With DFT-LDA, we obtain for Pb2HfZrS6 (Pmc21) a mean distance from Hf to its 6 nearest neighbours of 2.517 Å.

Calculations on a 2D sheet of tetragonal V₂CO₂ (I4̄m2, No. 119) (3 ML) with PBE+U yield a net magnetic moment of 0.38 μB per atom.

Experimentally, the (110) surface of Ir (Fm-3m) has a work function of 5.42 eV (single crystal, (110) face, recommended value from a review of measurements). With r²SCAN, we obtain for the (110) surface of fcc Ir (Fm-3m) (8.1 Å film) a work function of 4.93 eV.

Calculations on tetragonal Y₄O₄Br₃Cl (I4mm, No. 107) with GGA-PBE yield a formation energy of -3.01 eV per atom.

With GGA-PBE, we obtain for the (010) facet of orthorhombic Ta₂O₅ (Cmmm, No. 65) (film thickness 19.5 Å) an ionization potential of 5.57 eV.

Calculations on InGa3N4 (P-43m) with GFN1-xTB (tight binding) yield a shear modulus (Hill average) of 45.05 GPa, a Young's modulus (Hill average) of 116.4 GPa, an energy of mixing from InN and GaN in the F-43m structure of -50.88 meV/atom, a Poisson's ratio (Hill average) of 0.292, a Vickers hardness (empirical estimate) of 6.803 GPa and a longitudinal speed of sound in a polycrystal of 5.184 km/s.

Calculations on a tin dopant on an aluminum site (SnAl) (site 2 of 3) in rhombohedral GaAl₃O₆ (R3, No. 146) (dopant: Sn, 16.7%) with HSE (remark: doubtful) yield a net spin moment of the cell of 0.992 μB.

With DFT-LDA, we obtain for trigonal In₂AlPSb₂ (P3m1, No. 156) a density of states within about 0.2 eV of the Fermi level of 0.066 states/eV per atom.

With PBE+D3(BJ), we obtain for the (110) facet of cubic NaLiSiH₆ (F4̄3m, No. 216) (film thickness 5.0 Å) (remark: doubtful: it includes the strain energy of another functional's geometry) a surface energy of 0.53 J/m².

With LAK, we obtain for the (010) facet of orthorhombic In₂Ga₃P₂As₃ (Imm2, No. 44) (film thickness 6.1 Å) an ionization potential of 5.00 eV.

As measured, the (110) surface of Nb (Im-3m) has a work function of 4.63 eV ((110) face). Calculations on the (110) surface of Nb (Im-3m) (18.7 Å film) with GGA-PBEsol yield a work function of 4.63 eV.

Calculations on monoclinic W₃GeSi₅ (Cm, No. 8) with GGA-PBE yield a lattice constant a of 8.570 Å, a lattice constant b of 3.251 Å and a lattice constant c of 9.753 Å.

Calculations on a titanium dopant on a hafnium site (TiHf) in trigonal HfZrN₂ (P3̄m1, No. 164) (1 in every 8 substituted) with GGA-PBE yield a density of states within about 0.4 eV of the Fermi level of 0.265 states/eV per atom.

With PBE0@PBE, we obtain for monoclinic CdZnMo₂O₈ (P2, No. 3) a calculated band gap of 4.72 eV.

Calculations on As substituting for S in 2H-MoS2 (P63/mmc) (under +1.5% of biaxial strain in the (0001) plane, 1 in 16) with PBE+D2 (remark: doubtful: it includes the strain energy of another functional's geometry) yield a substitution energy of 1.89 eV.

With r²SCAN, we obtain for Pd substituting for Pt in LiMg2Pt (R-3m) (under +2% of biaxial strain in the (111) plane, 25% Pd) a density of states within about 0.4 eV of the Fermi level of 0.349 states/eV per atom.